First-principles data

The (001) surface plane of germanium (21.3 Å film, hydrogen-capped) was studied in rSCAN, where its theoretical electronic band gap equals 0.85 eV.

Within HSE06@PBE, a film, in (100) orientation, of Mg3H2Cl4 (about 7 Å thick (on the ordered crystal's own axes)) is found to have a theoretical electronic band gap of 5.68 eV.

Within HSE06 hybrid DFT, a sheet of PtS2 (P-3m1) (1 layer) is found to have a theoretical electronic band gap of 2.72 eV. In experiments on PtS2 (P-3m1), the optical gap is 1.6 eV (nanostructure, 1 layer).

Within DFT (PBE), the (001) surface plane of rutile titanium dioxide (5.9 Å film) is found to have a theoretical electronic band gap of 2.75 eV. As measured, bulk TiO2 (rutile, P42/mnm) has a band gap of 3.0 eV (direct).

A freestanding sheet of gold(I) sulfate (#70) (1 layer) was studied in HSE06 hybrid DFT, where its theoretical electronic band gap equals 3.10 eV.

The (100) surface plane of Zn3S2Se (#44) (7.7 Å film) was studied in PBE0@PBE, where its theoretical electronic band gap equals 4.20 eV.

The (010) surface plane of Cd2HgSTe2 (#44) (8.9 Å film) was studied in PBEsol+D3(BJ), where its theoretical electronic band gap equals 0.70 eV.

Mg3ZnSO3 (Amm2) was studied in DFT (PBEsol), where its theoretical electronic band gap equals 1.12 eV.

Within r2SCAN meta-GGA, a freestanding sheet of SnGeS3 (#14) (1 layer) is found to have a theoretical electronic band gap of 2.12 eV. Experiment gives bulk SnGeS3 (P21/c) a band gap of 2.23 eV.

Within HSEsol, the (010) surface plane of monoclinic dicopper tin trisulfide (11.6 Å film) (remark: doubtful: the cells may differ in a second way, such as a distortion that only some of them made, so their differences needn't come from the stated change) is found to have a theoretical electronic band gap of 0.36 eV.

Within PBE+rVV10L, the (010) surface plane of WMoGeSi3 (#38) (9.1 Å film) is found to have a theoretical electronic band gap of 0.00 eV.

Within HSE06 hybrid DFT, a freestanding sheet of CuHFCl (#160) (3 layers) (remark: doubtful: the step to a band edge, which was taken from another method's bands, may not hold here) is found to have a theoretical electronic band gap of 0.00 eV.

A freestanding sheet of Bi6TeS5Se3 was studied in HSE06 hybrid DFT, where its theoretical electronic band gap equals 1.55 eV.

t-hafnium oxide was studied in PBE0, where its theoretical electronic band gap equals 7.05 eV. In the lab, HfO2 (phase not stated) shows a band gap of 5.68 eV (approximate value).

The (10-10) surface plane of Re3Co (#194) (4.6 Å film) was studied in DFT-LDA, where its theoretical electronic band gap equals 0.00 eV.

A film, in (0001) orientation, of silver (about 10 Å thick, with Al for the outermost Ag) was studied in DFT (PBEsol), where its theoretical electronic band gap equals 0.00 eV.

Within r2SCAN meta-GGA, the (10-10) surface plane of Zr2CAl MAX phase (14.2 Å film) is found to have a theoretical electronic band gap of 0.00 eV.

Within DFT (PBEsol), the (010) surface plane of AgAlSSe (#9) (12.5 Å film) is found to have a theoretical electronic band gap of 1.62 eV.

Within DFT-LDA, the (110) surface plane of LuNiP (#216) (10.2 Å film) is found to have a theoretical electronic band gap of 0.00 eV.

A sheet of 3R-WS2 (R3m) (5 layers) was studied in PBE+D3(BJ), where its theoretical electronic band gap equals 0.93 eV. Experiment gives WS2 (R3m) an optical gap of 1.95 eV (film, 1 layer, 295 K, micro-photoluminescence peak).

CsRbKScH6 (#216) was studied in HSE06 hybrid DFT, where its theoretical electronic band gap equals 4.31 eV.

A (110) film of HfC (about 14 Å thick, with Ta for the outermost Hf) was studied in DFT (PBE), where its theoretical electronic band gap equals 0.00 eV.

Within DFT-LDA, a freestanding sheet of Ga2TeSe (#8) (2 layers) is found to have a theoretical electronic band gap of 0.69 eV. Experiment gives GaTe0.5Se0.5 (alloy, monoclinic, C2/m) a band gap of 1.8 eV (nanostructure, photoluminescence).

The (110) surface of zinc-blende ZnS (F-43m) (11.4 Å film) was studied in GLLB-SC, where its theoretical electronic band gap equals 4.16 eV. As measured, bulk ZnS (β, F-43m) has a band gap of 3.66 eV.

HfZr2N2 (#10) was studied in DFT (PBE), where its theoretical electronic band gap equals 0.00 eV.

The (11-20) surface of MnZnTe2 (R3m) (6.5 Å film) was studied in DFT (PBEsol) (remark: not the ground state; doubtful: the gap is so narrow that the bands may be crossed or inverted), where its theoretical electronic band gap equals 0.06 eV. As measured, bulk MnZnTe2 (alloy, F-43m) has an optical gap of 2.0 eV (UV-vis-NIR absorption edge).

Within WC, the (001) surface of KF (Fm-3m) (10.6 Å film) is found to have a theoretical electronic band gap of 5.35 eV. In the lab, bulk KF (rocksalt, Fm-3m) shows a band gap of 10.7 eV.

Within r²SCANh, ZrSSe (#8) is found to have a theoretical electronic band gap of 1.34 eV. Measurements on ZrSSe (alloy, P-3m1) find a band gap of 1.32 eV (optical absorption).

Within PBE0@PBE, the (11-20) surface plane of GaAlN2 (#156) (9.5 Å film) is found to have a theoretical electronic band gap of 4.20 eV.

The (001) surface of Sn4Ge3 (C2/m) (12.1 Å film) was studied in SCAN, where its theoretical electronic band gap equals 0.00 eV.

The (111) surface plane of pyrite-type magnesium ditelluride (#205) (12.3 Å film) was studied in revPBE+D3(BJ), where its theoretical electronic band gap equals 0.75 eV.

Within r2SCAN meta-GGA, 2H-barium manganite (#194) is found to have a theoretical electronic band gap of 1.18 eV.